optB88-vdW predicts that the hafnium iridium bismuth antimonide Hf2Ir2BiSb (P-4m2) (remark: without LO-TO splitting) has a highest Γ-point phonon frequency of 183 cm⁻¹.

PET-OMat-S (machine-learned potential) predicts that AlB4N4P (R3m) (sheared by +2.4% between the [11-20] and [1-100] axes) (remark: without LO-TO splitting) has a highest Γ-point phonon frequency of 1144 cm⁻¹.

PET-OMat-S (machine-learned potential) predicts that the calcium bismuth bromide Ca2BiBr (R-3m) (ε_[0001] = +2%, uniaxial) (remark: without LO-TO splitting) has a highest Γ-point phonon frequency of 175 cm⁻¹.

PET-OMAD-S (machine-learned potential) gives TaNb2Ag6In3 intermetallic (Cmmm) (remark: doubtful: the cell isn't fully relaxed; without LO-TO splitting) a highest Γ-point phonon frequency of 191 cm⁻¹.

GFN1-xTB (tight binding) predicts that Ga5As4Sb (I-4m2) (remark: without LO-TO splitting) has a highest Γ-point phonon frequency of 240 cm⁻¹.

PBEsol gives Sn2CGe (P6_3mc) (remark: without LO-TO splitting) a highest Γ-point phonon frequency of 530 cm⁻¹.

PBEsol gives MgZnS2 (I-42d) (+3% uniaxial strain along [110], other dimensions held) (remark: without LO-TO splitting) a highest Γ-point phonon frequency of 334 cm⁻¹.

HSE06 predicts that the rhodium nickel germanide Rh2NiGe (P4/mmm) (remark: without LO-TO splitting) has a highest Γ-point phonon frequency of 287 cm⁻¹.

Experiment gives unstrained ZnS (F-43m) a highest zone-centre phonon of 276.9 cm⁻¹ (inelastic neutron scattering at room temperature). PBEsol gives 4H-ZnS (P6_3mc) (under biaxial strain of +1.2% in the (0001) plane) (remark: without LO-TO splitting) a highest Γ-point phonon frequency of 333 cm⁻¹.

MEAM (force field) predicts that MnFe3 intermetallic (P6_3/mmc) (remark: without LO-TO splitting) has a highest Γ-point phonon frequency of 249 cm⁻¹.

PBEsol gives RaAuOF (P4/nmm) (remark: without LO-TO splitting) a highest Γ-point phonon frequency of 340 cm⁻¹.

PBEsol predicts that Cd4Zn2Al intermetallic (I4/mmm) (remark: without LO-TO splitting) has a highest Γ-point phonon frequency of 248 cm⁻¹.

PBEsol gives TaZnAl (P4/nmm) (remark: without LO-TO splitting) a highest Γ-point phonon frequency of 302 cm⁻¹.

PBEsol gives Al3N2As (P3m1) (remark: without LO-TO splitting) a highest Γ-point phonon frequency of 684 cm⁻¹.

PBEsol gives Sr2CoIrIn4 intermetallic (Amm2) (remark: without LO-TO splitting) a highest Γ-point phonon frequency of 175 cm⁻¹.

PBEsol gives Sn3HfO8 (C2/m) (remark: without LO-TO splitting) a highest Γ-point phonon frequency of 745 cm⁻¹.

PBEsol predicts that Nb2PtAu intermetallic (Cmmm) (remark: without LO-TO splitting) has a highest Γ-point phonon frequency of 233 cm⁻¹.

PET-OMat-S (machine-learned potential) predicts that ZrIr2Pd intermetallic (P4/mmm) (remark: without LO-TO splitting) has a highest Γ-point phonon frequency of 202 cm⁻¹.

PBEsol gives InAl2CNO (R-3m) (remark: without LO-TO splitting) a highest Γ-point phonon frequency of 683 cm⁻¹.

r2SCAN+D3(BJ) gives Zr2TaSe4Te2 (P3m1) (remark: without LO-TO splitting) a highest Γ-point phonon frequency of 270 cm⁻¹.

When Si (diamond, Fd-3m) is measured, the highest zone-centre phonon is 521 cm⁻¹ (Raman scattering). r2SCAN gives open-framework Si (Si24) (Cmcm) (remark: without LO-TO splitting) a highest Γ-point phonon frequency of 536 cm⁻¹.

Experimentally, unstrained SnS2 (P-3m1) has a highest zone-centre phonon of 339 cm⁻¹ (single crystal, room-temperature far-infrared reflectivity). rev-vdW-DF2 gives 2H-SnS2 (sheared by +1.5% between the [1-100] and [0001] axes) (remark: without LO-TO splitting) a highest Γ-point phonon frequency of 328 cm⁻¹.

r2SCAN predicts that Cu3Ni3Sn2 intermetallic (Fmmm) (under biaxial strain of -1.5% in the (100) plane) (remark: without LO-TO splitting) has a highest Γ-point phonon frequency of 255 cm⁻¹.

rVV10 predicts that Ti3S2Se2Te2 (P3m1) (remark: without LO-TO splitting) has a highest Γ-point phonon frequency of 333 cm⁻¹.